Computed values

compound; space group; case; functional; remark; V/N [Å³ per atom]; measured
ordered Si0.5Ge0.5; R-3m, no. 166; -1% (0001) biaxial strain; PET-MAD-S 1.6 (machine-learned potential); -; 21.1; -
Ti4AgCu3; Amm2, no. 38; -; PET-MAD-S 1.6 (machine-learned potential); -; 14.8; -
ordered Cd0.5Zn0.5S; R3m, no. 160; -; PBE+D3(BJ); -; 22.2; -
PbSrZrSnO6; P4/mmm; -; PBEsol; -; 13.8; -
RuCoNiAl6; P-3m1; +1% biaxial strain in the (0001) plane; PET-OMat-S (machine-learned potential); -; 15.9; -
simple cubic Ge; -; -; PW91; -; 20.6; Ge (Fd-3m): volume = 22.63 Å³/atom (diffraction)
CsAgO; I4/mmm, no. 139; initialized in the I4/m phase; SevenNet-l3i5 (machine-learned potential); -; 28.7; volume = 26.96 Å³/atom (diffraction)
Na4CrPtF12; R-3m; -; PBE; -; 14.1; -
corundum V2O3; R-3c, no. 167; -; MACE-MPA-0 (machine-learned potential); doubtful: it relaxed to a cell whose proportions differ from the given one's by over 8%; 10.7; volume = 9.86 Å³/atom (diffraction)
InAlSe3; R-3c, no. 167; -; LDA; -; 22.3; -
Sc2Pd3Al3; P-4m2, no. 115; +0.75% (001) biaxial strain; PBEsol; -; 16.2; -
Ge5Si; Imm2, no. 44; -; LDA; -; 22.2; -
MgSe; P63mc; -; LDA; -; 25.4; -
AuNi6Al; P4/mmm, no. 123; -; PBEsol; -; 11.5; -
Be; P42/mnm, no. 136; -; r2SCAN; -; 8.0; Be (P63/mmc): volume = 8.11 Å³/atom (diffraction)
ordered W0.75Mo0.25S2; P-6m2, no. 187; +2.4% uniaxial deformation along [0001]; PET-OMAD-S+D3(BJ) (machine-learned potential); -; 16.8; -
RhCu2Al6; C2/m, no. 12; -1% uniaxial deformation along [100]; PET-OMat-S (machine-learned potential); -; 16.5; -
19H-SiC; P3m1, no. 156; +1.5% (11-20) biaxial strain; PBEsol; -; 10.6; unstrained SiC (P3m1): volume = 10.34 Å³/atom (diffraction)
B33 CuZr; -; -; MEAM (force field); doubtful: it relaxed to a cell whose proportions differ from the given one's by over 8%; 17.6; -
pyrochlore KOs2O6; -; -; PET-OMAD-S (machine-learned potential); -; 14.3; volume = 14.25 Å³/atom (diffraction)
orthorhombic Ca2Si; -; -; PBEsol; -; 26.6; -
PbTiSe3; Amm2, no. 38; -; PBE; -; 28.1; -
ordered Si0.5Ge0.5O2; I41md, no. 109; +2% uniaxial deformation along [001]; rigid-ion Morse (force field); -; 8.9; -
Ga3AlB2N6; Cm, no. 8; pressurized to 10 GPa; PBEsol; -; 8.9; -
ScGaN2; R-3m; -; r2SCAN; -; 10.4; -
Mg2CdZn2O5; R3m, no. 160; +0.75% (10-10) biaxial strain; PBE; -; 13.2; -
Cd2ZnTe3; P3m1, no. 156; -; Stillinger-Weber (force field); -; 31.9; -
CoCuAl2; P2/m, no. 10; -; PBE; -; 12.9; -
α-CoSO4; -; -; PBE; -; 11.6; CoSO4 (Pnma): volume = 11.45 Å³/atom (diffraction)
NaLaZr2O6; I-42m, no. 121; -; r2SCAN; -; 13.6; -
Au3CuSn4; C2/m, no. 12; +2% (001) biaxial strain; SevenNet-0 (machine-learned potential); -; 22.9; -
KRb3Ni2O4; Amm2, no. 38; +2.4% (001) biaxial strain; SevenNet-l3i5 (machine-learned potential); -; 23.7; -